Simulation summary

Task: estimate the HISS+SOC result for AgAuZnSiSe4 [I-4, tetragonal].
Answer: compression modulus 64 GPa

Q: What does HSE06 give for SnSbAsO6 [P312, trigonal]?
A: The compression modulus is 117 GPa.

Task: estimate the PBEsol result for In2Ga3AlP6 [P-4m2, tetragonal].
Answer: compression modulus 78 GPa

Task: estimate the PET-MAD-S 1.6 (machine-learned potential) result for BeMgSi2P4 [I-4].
Answer: compression modulus 83 GPa

Q: What does LDA give for ZnSiS3 [R-3, rhombohedral] (remark: doubtful: it relaxed to a cell whose proportions differ from the given one's by over 8%)?
A: The compression modulus is 98 GPa.

Task: estimate the rVV10 result for Zr2SnPtTe8 [P3m1].
Answer: compression modulus 36 GPa

Q: What does PET-MAD-S 1.6+D3(BJ) (machine-learned potential) give for LiCa2NSe [P4/mmm, tetragonal]?
A: The compression modulus is 64 GPa.

Q: What does PBEsol give for YBiOS2 [Ima2]?
A: The compression modulus is 78 GPa.

Task: estimate the optPBE-vdW result for Ca2MgNSb [P4/mmm, tetragonal].
Answer: compression modulus 63 GPa

Task: estimate the PET-OMAD-S (machine-learned potential) result for cubic barium disilicide.
Answer: compression modulus 51 GPa
As measured, BaSi2 (Pnma) has a bulk modulus of 27.9 GPa.

Q: What does r²SCAN give for SnSSe [I2_12_12_1, orthorhombic]?
A: The compression modulus is 14 GPa.

Task: estimate the PET-MAD-S 1.6 (machine-learned potential) result for MgAuAs [P6_3mc, hexagonal].
Answer: compression modulus 77 GPa

Task: estimate the HSE06 result for BaMn2SbAs [I4mm, tetragonal] (remark: not the ground state; doubtful: it relaxed to a cell whose proportions differ from the given one's by over 8%).
Answer: compression modulus 39 GPa

Q: What does PBEsol give for HfScB4 [P6/mmm]?
A: The compression modulus is 228 GPa.

Q: What does PET-OMat-S (machine-learned potential) give for HgCd3Se2Te2 [Cmm2]?
A: The compression modulus is 38 GPa.

Q: What does SevenNet-l3i5 (machine-learned potential) give for Ta5V [P4/mmm]?
A: The compression modulus is 187 GPa.